PET-OMAD-S (machine-learned potential) predicts that HgNa2O2 (I4/mmm, tetragonal) (2.5 GPa) has a mean lattice thermal conductivity at 300 K of 6.788 W/(m K), a lattice thermal conductivity across the c axis at 300 K of 6.538 W/(m K), a lattice thermal conductivity along the c axis at 300 K of 7.289 W/(m K) and a mean lattice thermal conductivity at 300 K with a single isotope of each element of 6.834 W/(m K).
revPBE+D3 predicts that rutile SnO2 (4 GPa) has an electron effective mass of 0.15 m_e. In the lab, SnO2 (P42/mnm) at ambient pressure shows an electron mass of 0.3 m_e (density-of-states).
PET-MAD-S 1.6 (machine-learned potential) gives cubic K3Sb a volume of 37 Å³/atom. As measured, K3Sb (Fm-3m) has a volume of 38.29 Å³/atom (diffraction).
GFN1-xTB (tight binding) predicts that AlGaP2 (P3m1, trigonal) has a lowest optical phonon at the zone centre (negative if imaginary) of 82.21 cm⁻¹.
PBE predicts that 3C-SiC ([110] axis strained by +2.4%, remaining dimensions unchanged) has a calculated band gap of 1.2 eV. Measurements on unstrained SiC (F-43m) find a band gap of 2.3 eV.
EAM (force field) predicts that hexagonal close-packed Ag (uniaxial strain ε = +2% along [1-100]) (remark: without LO-TO splitting) has a highest zone-center phonon of 172 cm-1.
PBEsol predicts that NiAl (P-3m1, trigonal) has a density of 5.635 g/cm³, a mean distance to the nearest neighbour of 2.401 Å, a lattice constant a of 2.717 Å, a lattice constant c of 7.901 Å and a mean distance from the Al site to its 12 nearest neighbours of 2.663 Å. Measurements on NiAl (Pm-3m) find a density of 5.86 g/cm³.
PBEsol gives Li8Se3S (Pm-3m, cubic) an electron effective mass of 0.37 m_e.